Task: estimate the PBEsol result for ordered Ga₀.₅Al₀.₅As₀.₅Sb₀.₅ [Pmm2] (-0.8% biaxial strain in the (001) plane) (remark: doubtful: the gap is so narrow that the bands may be crossed or inverted).
Answer: theoretical smallest direct gap 0.282 eV

Task: estimate the HSE06 result for Cs₂Li₂TiTe₄ [C222].
Answer: theoretical smallest direct gap 2.164 eV and hole mass (harmonic mean over directions) 0.708 m_e

Q: What does AM05 give for ordered In₀.₅Al₀.₅P₀.₇₅Sb₀.₂₅ [Cm]?
A: The theoretical smallest direct gap is 0.677 eV.

Q: What does r2SCAN give for copper thiophosphate [Pmn2₁] (-0.8% biaxial strain in the (001) plane)?
A: The theoretical smallest direct gap is 1.523 eV.

Q: What does r2SCAN give for LiZn₂GaS₄ [I4̄2m]?
A: The theoretical smallest direct gap is 3.103 eV.

Task: estimate the PBE0-1/3 result for In₃Al₂GaSb₆ [P31m] (+1.5% biaxial strain in the (0001) plane).
Answer: theoretical smallest direct gap 1.781 eV, energy relative to the unstrained cell 5.136 meV/atom and mean in-plane stress, positive in tension 1.700 GPa

Q: What does evGW0@r2SCAN give for MgCd₂WO₆ [R3] (remark: doubtful: differences from other cells or methods may come from unequal k-meshes, smearings or other settings)?
A: The theoretical smallest direct gap is 4.065 eV.

Q: What does HSE12s give for In2Te5 [I4/m] (-1.5% biaxial strain in the (001) plane)?
A: The theoretical smallest direct gap is 1.645 eV, the energy relative to the unstrained cell is 1.509 meV/atom and the mean in-plane stress, positive in tension is -0.482 GPa.

Task: estimate the SCAN result for α-Bi2O3 [P21/c] (at 15 GPa).
Answer: theoretical smallest direct gap 2.462 eV
As measured, Bi2O3 (β, tetragonal, P-421c) at ambient pressure has a band gap of 2.58 eV.

Q: What does DSH give for Ca₂SiTe₄ [I4̄2m]?
A: The theoretical smallest direct gap is 3.001 eV.

Q: What does PBEsol give for MgZn₂SeTe₂ [P3m1] (+3.6% uniaxial strain along [0001], other dimensions held)?
A: The theoretical smallest direct gap is 0.352 eV.

Q: What does HSE06 give for ferroelectric lithium niobate [R3c] (+3.6% shear strain between [0001] and [1-100])?
A: The theoretical smallest direct gap is 4.980 eV.
Experiment gives unstrained LiNbO3 (R3c) a smallest direct gap of 4.12 eV (optical absorption).

Task: estimate the SCAN0 result for ScInGaN3 [P3m1] (at 6 GPa).
Answer: theoretical smallest direct gap 4.094 eV

Q: What does r2SCAN give for ordered InP₀.₆As₀.₄ [C2]?
A: The theoretical smallest direct gap is 0.637 eV.
Measurements on InP0.6As0.4 (alloy, F-43m) find a band gap of 0.93 eV (film, 4 K, photoluminescence).

Q: What does M06-SX give for barium zincate [Cmcm] (-0.5% biaxial strain in the (001) plane)?
A: The theoretical smallest direct gap is 4.223 eV.

Q: What does DD-RSH-CAM give for AlSb [F-43m] (-2.4% biaxial strain in the (001) plane)?
A: The theoretical smallest direct gap is 2.133 eV.
In experiments on unstrained AlSb (zincblende, F-43m), the smallest direct gap is 2.3 eV (0 K, at zone centre).

Q: What does r2SCAN+D4 give for In3Al3P5Sb [Cm]?
A: The theoretical smallest direct gap is 1.223 eV.

Task: estimate the LDA result for Mg5ZnO6 [P-6m2] (at 4 GPa).
Answer: theoretical smallest direct gap 3.187 eV

Task: estimate the r2SCAN0 result for antimony pentaselenide [Fdd2].
Answer: theoretical smallest direct gap 2.939 eV

Q: What does optB88-vdW give for alpha-PbO [P4/nmm] (+1.5% biaxial strain in the (110) plane)?
A: The theoretical smallest direct gap is 2.196 eV.
As measured, unstrained PbO (P4/nmm) has a smallest direct gap of 2.84 eV (300 K, optical absorption).

Task: estimate the HSE06 result for Sr₂HfS₄ [Pbam] (+1% uniaxial strain along [010], other dimensions held).
Answer: theoretical smallest direct gap 2.468 eV

Task: estimate the HSE06 result for Rb₄TlF₅ [I4].
Answer: theoretical smallest direct gap 5.905 eV

Q: What does evGW0@PBEsol give for Ag₂AlBS₄ [I4̄]?
A: The theoretical smallest direct gap is 3.269 eV.

Task: estimate the HISS result for BeMgSnSiP₄ [I4̄].
Answer: theoretical smallest direct gap 2.381 eV

Task: estimate the DD-RSH-CAM result for Mg3N2 [R-3c] (at 4 GPa).
Answer: theoretical smallest direct gap 2.751 eV
Experiment gives Mg3N2 (anti-bixbyite, Ia-3) at ambient pressure a band gap of 2.8 eV.

Q: What does vdW-DF3-opt1 give for K₂ScH₅ [P4/mmm] (on the lattice of K2AlH5)?
A: The theoretical smallest direct gap is 1.766 eV.

Task: estimate the r2SCAN result for Cs₂SiS₃ [C2/m] (-0.75% uniaxial strain along [010]).
Answer: theoretical smallest direct gap 3.418 eV

Q: What does LDA give for NaLi₂Zr₃Rh₃Sn₃ [Imm2] (at 3 GPa)?
A: The theoretical smallest direct gap is 1.395 eV.

Task: estimate the r2SCAN result for Ca2Ag2SeTeF2 [P4mm] (on the lattice of Sr2Ag2SeTeF2).
Answer: theoretical smallest direct gap 1.196 eV

Q: What does GW (G0W0 from HSE06) give for α-cristobalite silica [P4₁2₁2] (+0.5% biaxial strain in the (001) plane)?
A: The theoretical smallest direct gap is 9.134 eV.
When unstrained SiO2 (P42/mnm) is measured, the optical gap is 8.75 eV (single crystal, 290 K, optical absorption threshold).

Task: estimate the vdW-DF3-opt1 result for ordered In₀.₅Ga₀.₅S₀.₅Se₀.₅ [R3m] (-3% biaxial strain in the (0001) plane).
Answer: theoretical smallest direct gap 0.917 eV

Task: estimate the DD-r2SCANH result for K₂TlInCl₈ [I4̄] (at 2 GPa).
Answer: theoretical smallest direct gap 5.715 eV